Simulation summary

## MgZnSSe in P3m1, -1.2% biaxial strain in the (0001) plane
PBEsol results
remark: without LO-TO splitting
maximum zone-center phonon frequency (no LO-TO splitting): 356 cm^-1

## W4S5Se3 in P1
PET-OMat-S+D3(BJ) (machine-learned potential) results
E_f: -0.80 eV/atom

## MoCoSi in P-62m
PBE results
D(E) averaged from about 0.2 eV below to about 0.2 eV above EF: 1.116 states/eV per atom

## In4Al2P5Sb in Pm
PET-OMAD-S (machine-learned potential) results
volume: 24.9 Å³/atom

## Sm2Co2Ge in Fdd2
PBE results
a: 9.699 angstrom
b lattice parameter: 14.76 angstrom
c lattice constant: 5.349 angstrom

## PbSiGe2 in Cm, ordered P1 structure with 50% unlike-atom pairs
PBE results
computed energy band gap: 0.00 eV

## 2H-CuGaO2 in P63/mmc
PBEsol results
remark: without LO-TO splitting
maximum zone-center phonon frequency (no LO-TO splitting): 749 cm^-1
lab value: CuGaO2 (rhombohedral delafossite, R-3m): highest zone-centre phonon = 729 cm⁻¹ (Raman spectroscopy)

## Ca2SeTe in P-6m2, on the lattice of Mn2SeTe
r2SCAN results
computed energy band gap: 1.37 eV

## InGaSSe in P-6m2, biaxial ε∥ = -0.75%, (0001) plane
PET-OMAD-S+D3(BJ) (machine-learned potential) results
lowest Γ-point phonon frequency excluding acoustic modes (imaginary reported as negative): 24.43 cm^-1

## Hf3ZrO8 in P-42m, biaxially strained by +2.4% in the (001) plane, cell otherwise fixed
HSE06@PBE results
computed energy band gap: 5.99 eV

## hexagonal WO3 in P6/mmm
PBE results
modulus of rigidity (Hill average): 112.5 GPa
modulus of elasticity (Hill average): 278.5 GPa
elastic stiffness constant C11: 372.0 GPa
elastic stiffness constant C12: 86.91 GPa
elastic stiffness constant C13: 31.19 GPa

## ZrNF in F-43m, -0.5% [001] uniaxial strain
GW (G0W0 from PBE) results
computed minimum direct energy gap: 4.959 eV

## PbNi3SnS2 in R-3m
PBE results
E_f: -0.35 eV/atom

## SrBaF4 in P4/mmm
PBE results
bulk modulus: 59 GPa

## rhombohedral Al4C3
MS2 results
remark: doubtful: it includes the strain energy of another functional's geometry
E_f: -0.20 eV/atom
lab value: formation enthalpy = -208 kJ/mol (powder, 298.15 K, oxygen bomb combustion calorimetry)

## PbCdTe2 in P3m1
PBEsol results
remark: without LO-TO splitting
maximum zone-center phonon frequency (no LO-TO splitting): 149 cm^-1

## Ni11CdO16 in P-4m2
PBE+U results
largest atomic spin magnetic moment: 2.020 μ_B

## SnGe7Si2 in R3m, +2.25% biaxial strain in the (0001) plane
PBE results
lattice strain perpendicular to the (0001) planes: -0.835 %

## LaI2, two-dimensional crystal
PBE results
workfunction: 3.98 eV

## Ge9Si in R3m
PBEsol results
a: 3.994 angstrom
c lattice constant: 48.85 angstrom
density: 5.031 g/cm3
mean distance to the closest neighbouring atom: 2.437 angstrom
minimum first-shell distance around Si: 2.400 angstrom
maximum first-shell Si–neighbour separation r_max: 2.430 angstrom

## BAs in P63/mmc
PET-OMat-S (machine-learned potential) results
energy difference ΔE with respect to the zincblende phase: 1033 meV atom⁻¹

## Mg4CdTe5 in R3m
PBE+D3(BJ) results
CBM effective mass: 0.15 m_0

## ZnRuP2 in R3m, biaxial ε∥ = +0.8%, (0001) plane
PBEsol results
volume: 18.6 Å³/atom

## GeSi2 in P3m1, +1% [0001] uniaxial strain
PBEsol results
a: 3.886 angstrom
c lattice constant: 9.622 angstrom
density: 3.400 g/cm3
mean distance to the closest neighbouring atom: 2.379 angstrom
minimum first-shell distance around Ge: 2.390 angstrom
maximum first-shell Ge–neighbour separation r_max: 2.418 angstrom

## cubic Ca3PCl3, [110]–[001] shear strain: +2.4%
PBE+D3 results
computed minimum direct energy gap: 1.721 eV

## Zr2Mo2Se3Te5 in P3m1
rev-vdW-DF2 results
E_f: -0.63 eV/atom

## hexagonal close-packed Lu, -2.25% [0001] uniaxial strain
PBE results
volume: 28.6 Å³/atom
lab value: unstrained Lu (P63/mmc): volume = 29.69 Å³/atom (diffraction)

## Zn2SSe in Cm, biaxial ε∥ = +1%, (100) plane
Stillinger-Weber (force field) results
energy difference ΔE with respect to the unstrained lattice: 1.941 meV atom⁻¹
mean in-plane normal stress in the tension-positive convention: 1.447 GPa

## LaYLu2O6 in R32
PBE results
density: 7.756 g/cm3
mean distance to the closest neighbouring atom: 2.197 angstrom
a: 5.891 angstrom
c lattice constant: 14.40 angstrom
Lu-site bond length averaged over the 6 nearest neighbours: 2.196 angstrom

## BaSrHf2O6 in P4/mmm, biaxial ε∥ = +1.5%, (110) plane
PBEsol results
energy difference ΔE with respect to the unstrained lattice: 6.248 meV atom⁻¹
mean in-plane normal stress in the tension-positive convention: 4.854 GPa

## Bi3SbSe6, two-dimensional crystal, -1% in-plane uniaxial strain perpendicular to the shortest lattice vector
PBE0@PBE results
computed energy band gap: 1.89 eV

## Ge3Hf3N8 in Pm
MACE-MPA-0 (machine-learned potential) results
lowest Γ-point phonon frequency excluding acoustic modes (imaginary reported as negative): 59.21 cm^-1